Computed values

## orthorhombic GeHfO₄ (#65)
SevenNet-l3i5 (machine-learned potential) results
bulk modulus: 210 GPa
observed: GeHfO4 (I41/a): bulk modulus = 242 GPa

## WNb2ReS8 (P-6m2)
PBE+D3(BJ) results
average DOS within approximately ±0.4 eV of the Fermi level: 0.522 states/eV per atom

## monoclinic ordered WNbS₁.₅Se₂.₅ (#6)
PBE+D3(BJ) results
remark: doubtful
average DOS within approximately ±0.4 eV of the Fermi level: 0.474 states/eV per atom

## trigonal YAlO₃ (#156)
rSCAN results
calculated E_gap: 3.56 eV

## hexagonal MnNbSi (#189)
LDA results
remark: doubtful: a missing or small moment may come from starting with too little spin, or none
total magnetic moment per atom: 0.00 μB per atom

## rock-salt PbSe (Fm-3m)
HSE results
calculated direct gap Eg,dir: 0.532 eV
observed: smallest direct gap = 0.29 eV (rocksalt, 300 K)

## tetragonal Sn₄PbS₅ (#139), uniaxially strained by +1% along [110]
GGA-PBEsol results
average volume per atom: 24.2 Å³ per atom

## rhombohedral ordered Mg₀.₅Zn₀.₅O (#166)
PW91 results
average volume per atom: 9.8 Å³ per atom

## rhombohedral Ga₇P₆As (#160), strained +6.75% in shear between [0001] and [1-100]
GGA-PBE results
calculated direct gap Eg,dir: 1.002 eV

## Ti5C2N3 (C2/m), +1.5% biaxial strain in the (001) plane
GGA-PBEsol results
average volume per atom: 9.8 Å³ per atom

## monoclinic Sn₂Mn₃V₃ (#6), P = 2.5 GPa
GGA-PBEsol results
calculated E_gap: 0.00 eV

## Mo3W5N8 (C2/m), -1.2% uniaxial strain along [001]
GGA-PBE results
average volume per atom: 10.1 Å³ per atom

## YScInAlO6 (R3), +3% uniaxial strain along [1-100]
SevenNet-0 (machine-learned potential) results
elastic strain energy: 5.699 meV per atom
uniaxial stress σ (positive in tension): 4.983 GPa

## cubic perovskite cesium cadmium fluoride (#221), biaxially strained by +3% in the (111) plane, cell otherwise fixed
GGA-PBEsol results
remark: doubtful
mh* (harmonic average over directions): 1.093 m_0

## trigonal ScIn₅N₆ (#157)
LDA results
remark: doubtful
mh* (harmonic average over directions): 0.385 m_0

## tetragonal Ni₆FeMn (#123), ε_biax = -0.75% in the (001) plane
GGA-PBE results
unit-cell parameter a: 3.532 Å
c lattice constant: 7.167 Å
crystallographic density Dx: 8.596 g/cc
average distance from each atom to its closest neighbor: 2.496 Å
minimum first-shell coordination distance d_min of Ni: 2.495 Å
longest Ni–X distance (X = first-shell neighbor): 2.537 Å

## orthorhombic ordered Mo₀.₇₅W₀.₂₅S₂ (#44)
GFN1-xTB (tight binding) results
remark: doubtful: it relaxed to a cell whose proportions differ from the given one's by over 8%
mh* (harmonic average over directions): 0.942 m_0
GH: 27.93 GPa
polycrystalline Young's modulus (Hill): 71.82 GPa
Poisson's ratio (Voigt–Reuss–Hill average): 0.286

## monoclinic ZrCe₃O₈ (#12)
GGA-PBEsol results
avg. NN distance at the Zr site (8 neighbors): 2.235 Å

## rhombohedral ordered In₀.₅Al₁.₅O₃ (#148)
MACE-MPA-0 (machine-learned potential) results
bulk modulus: 206 GPa

## orthorhombic MoV₂N₃ (#71)
PET-OMat-S (machine-learned potential) results
average volume per atom: 9.3 Å³ per atom

## Ge3Sn (P-6m2)
GGA-PBE results
average DOS within approximately ±0.2 eV of the Fermi level: 0.452 states/eV per atom

## rhombohedral VNa₂NO₆ (#155)
GGA-PBEsol results
remark: doubtful
conduction-band effective mass: 7.67 m_0

## monoclinic CrLiSSe (#8)
GGA-PBEsol results
remark: doubtful
mh* (harmonic average over directions): 0.769 m_0

## monoclinic ordered Ge₀.₅Si₀.₅SSe (#5), uniaxially strained by +0.5% along [001]
GGA-PBEsol results
conduction-band effective mass: 0.55 m_0

## cubic SrTiO3 (Pm-3m), at 6 GPa
GGA-PBEsol results
conduction-band effective mass: 0.52 m_0
observed: SrTiO3 (Pm-3m): electron mass = 1.8 mₑ (roughly, a density-of-states mass, at light doping, below 9 K, from the electronic specific heat, on Nb-doped single crystals)

## orthorhombic BTO
GW (G0W0@PBE) results
calculated direct gap Eg,dir: 4.087 eV
observed: BaTiO3 (tetragonal, P4mm): smallest direct gap = 3.13 eV (single crystal, 298 K, from k^2 extrapolation, optical absorption edge)

## pyrophanite (MnTiO3) (R-3), -1.5% biaxial strain in the (0001) plane
PBE+U results
total magnetic moment per atom: 0.00 μB per atom

## trigonal TaWSe₃Te (#156)
TPSS results
average DOS within approximately ±0.2 eV of the Fermi level: 0.644 states/eV per atom

## orthorhombic GaIn₂Se₃ (#71)
LAK results
remark: doubtful: it includes the strain energy of another functional's geometry
heat of formation: -0.44 eV atom⁻¹

## TiCuAl (P3m1)
PET-OMat-S (machine-learned potential) results
minimum optical phonon frequency ω_min at the Γ point (imaginary modes negative): 92.65 cm⁻¹

## orthorhombic Re₃B (#63)
SevenNet-l3i5 (machine-learned potential) results
heat of formation: -0.21 eV atom⁻¹

## tetragonal ordered Hf₀.₂₅Ti₀.₂₅Zr₀.₅O₂ (#111)
PET-MAD-S 1.6 (machine-learned potential) results
average volume per atom: 10.8 Å³ per atom